Simulation summary

Task: estimate the r2SCAN result for MgSi2 (R-3m).
Answer: formation energy 0.03 eV per atom

Q: What does r2SCAN give for Sr3TiAl2O9 (P-3m1) (+1% biaxial strain in the (0001) plane)?
A: The lattice constant a is 5.473 Å, the lattice constant c is 6.607 Å, the density is 4.928 g/cm³, the mean distance to the nearest neighbour is 2.072 Å, the shortest distance from Al to its first shell of neighbours is 1.907 Å and the longest distance from Al to its first shell of neighbours is 1.914 Å.

Task: estimate the r2SCAN result for C7PbSi6 (No. 160).
Answer: hole mass (harmonic mean over directions) 0.628 m_e

Task: estimate the PBEsol result for Al2CaGe2 (No. 12).
Answer: volume 21.1 Å³ per atom
Experiment gives Al2CaGe2 (P-3m1) a volume of 21.68 Å³/atom (293 K, diffraction).

Q: What does PBEsol give for LuNaO2 (No. 194) (at 2 GPa) (remark: without LO-TO splitting)?
A: The highest zone-center phonon frequency is 514 cm⁻¹.

Q: What does PBEsol+SOC give for CoInMn2 (No. 99)?
A: The density of states within about 0.2 eV of the Fermi level is 0.802 states/eV per atom, the largest spin moment on one atom is 3.263 μB and the largest orbital moment on one atom, in size is 0.065 μB.

Task: estimate the BEEF-vdW result for Ag2Ca2SrZn (No. 12).
Answer: density of states within about 0.4 eV of the Fermi level 0.740 states/eV per atom

Q: What does SOGGA11 give for Ti4GaGeN2 (P-6m2)?
A: The volume is 13.3 Å³ per atom.

Task: estimate the PBEsol result for GaPtSc (No. 194).
Answer: bulk modulus 137 GPa

Task: estimate the PBEsol result for CNP2Ti4 (No. 164).
Answer: formation energy -1.35 eV per atom

Task: estimate the PBEsol result for BaMgMoO6Sr (No. 216) (at 10 GPa) (remark: without LO-TO splitting).
Answer: highest zone-center phonon frequency 859 cm⁻¹

Q: What does vdW-DF2 give for Mg3S3Se2Zn2 (No. 8)?
A: The formation energy is -1.31 eV per atom.

Q: What does r2SCAN give for CuLaSb2 (No. 129)?
A: The volume is 25.1 Å³ per atom.

Q: What does PET-OMat-S+D3(BJ) (machine-learned potential) give for Br6InRh (No. 5) (remark: without LO-TO splitting)?
A: The highest zone-center phonon frequency is 252 cm⁻¹.

Q: What does HSE06 give for La3FeBi (R3m) (+2% biaxial strain in the (0001) plane)?
A: The calculated band gap is 0.00 eV.

Task: estimate the PET-OMAD-S (machine-learned potential) result for Ga3LuZn (No. 107).
Answer: formation energy -0.31 eV per atom

Task: estimate the TASK result for rubidium lead triiodide (RbPbI3) (No. 140).
Answer: hole mass (harmonic mean over directions) 0.276 m_e

Task: estimate the r2SCAN result for Au3Ta (No. 187).
Answer: density of states within about 0.2 eV of the Fermi level 0.420 states/eV per atom, mean Fermi velocity 6.344 10⁵ m/s, Drude plasma energy (mean over directions) 5.688 eV, Drude plasma energy (in the basal plane) 6.134 eV, Drude plasma energy (along c) 4.669 eV and resistivity times mean free path, ρλ (mean over directions) 11.43 10⁻¹⁶ Ω m²

Task: estimate the N12 result for AsGa2InSb2 (No. 44) (+1.5% uniaxial strain along [001]).
Answer: volume 28.6 Å³ per atom

Q: What does PBEsol give for pyrite-type platinum dinitride (-1.5% uniaxial strain along [001]) (remark: without LO-TO splitting)?
A: The highest zone-center phonon frequency is 927 cm⁻¹.
Measurements on unstrained PtN2 (Pa-3) find a highest zone-centre phonon of 891 cm⁻¹ (Raman).

Task: estimate the SevenNet-0 (machine-learned potential) result for Al2HfO5 (No. 15).
Answer: bulk modulus 191 GPa

Task: estimate the MACE-MPA-0 (machine-learned potential) result for H4PdSr (No. 71).
Answer: volume 12.6 Å³ per atom

Task: estimate the PBEsol result for GaAl2N3 (Imm2) (at 3 GPa) (remark: without LO-TO splitting).
Answer: highest zone-center phonon frequency 730 cm⁻¹

Q: What does r2SCAN give for Na2S2SeTeY2 (No. 38)?
A: The mean electron effective mass is 0.42 electron masses.

Task: estimate the PET-OMat-S (machine-learned potential) result for CoPtSi4 (No. 166).
Answer: shear modulus (Hill average) 47.40 GPa, Young's modulus (Hill average) 129.7 GPa, elastic constant C11 232.8 GPa, elastic constant C12 124.8 GPa, elastic constant C13 134.3 GPa and elastic constant C33 217.6 GPa

Task: estimate the PET-OMat-S (machine-learned potential) result for BiCuZn (No. 216).
Answer: bulk modulus 54 GPa

Task: estimate the rev-vdW-DF2 result for rubidium cadmium trichloride (RbCdCl3) (No. 194) (remark: doubtful: it includes the strain energy of another functional's geometry).
Answer: formation energy -1.60 eV per atom
In the lab, RbCdCl3 (Pnma) shows a formation enthalpy of -856.3 kJ/mol (by solution calorimetry).

Task: estimate the LDA result for MgPt3Se8 (No. 166) (remark: doubtful: it includes the strain energy of another functional's geometry).
Answer: formation energy -0.39 eV per atom

Task: estimate the HSE12+SOC result for TaIr5Al4 (P4/mmm).
Answer: volume 13.7 Å³ per atom

Q: What does SOGGA give for Au2LaZn3 (No. 191)?
A: The density of states within about 0.2 eV of the Fermi level is 0.530 states/eV per atom.

Q: What does r2SCAN give for AlCaPdSi2 (No. 119) (+3.6% biaxial strain in the (100) plane)?
A: The lowest optical phonon at the zone centre (negative if imaginary) is 63.95 cm⁻¹.

Q: What does PBEsol give for K3SbTe3 (No. 160)?
A: The elastic constant C13 is 10.27 GPa, the elastic constant C33 is 32.08 GPa, the elastic constant C44 is 6.91 GPa, the Poisson's ratio (Hill average) is 0.269, the longitudinal speed of sound in a polycrystal is 2.456 km/s and the transverse speed of sound in a polycrystal is 1.380 km/s.